Simulation summary

HSE run on Sr2PtAgN [P4/mmm] finished: volume = 22.7 Å³/atom
GGA-PBEsol run on CrGaV2O8 [C2/m] finished: volume = 11.4 Å³/atom
rVV10 run on HfMoSe3Te [P3m1] finished: volume = 24.7 Å³/atom
r²SCAN run on Li2YO6I [R-3], at 8 GPa finished: volume = 10.9 Å³/atom
GGA-PBEsol run on Ba3MgO [Pm-3m], -2% biaxial strain in the (001) plane finished: volume = 32.8 Å³/atom
r²SCAN run on BaNi2Cd [R-3m] finished: volume = 22.9 Å³/atom
r²SCAN run on CdBe2S2Se [Imm2] finished: volume = 18.3 Å³/atom
r²SCAN run on SrLaNb2O6 [I-42m] finished: volume = 13.2 Å³/atom
PET-OMat-S (machine-learned potential) run on WAg2Cu [I4/mmm] finished: volume = 15.7 Å³/atom
r²SCAN+SOC run on Pb2CdS2Se [P3m1] finished: volume = 25.3 Å³/atom
vdW-DF-cx run on K2Cs2SSe [P4mm] finished: volume = 38.1 Å³/atom
GGA-PBEsol run on CaVZnF6 [P312] finished: volume = 13.1 Å³/atom
r²SCAN run on IrSbP [P2_1/c], +1.5% biaxial strain in the (001) plane finished: volume = 19.1 Å³/atom
PET-OMat-S (machine-learned potential) run on ScFeAu4 [P4/mmm] finished: volume = 17.5 Å³/atom
r²SCAN run on LN-type ZnTiO3, +1.6% uniaxial strain along [1-100] finished: volume = 10.3 Å³/atom
TM run on α-Ti [P63/mmc], +1% uniaxial strain along [11-20] finished: volume = 17.2 Å³/atom; vs experiment: unstrained Ti (P63/mmc): volume = 17.66 Å³/atom (diffraction)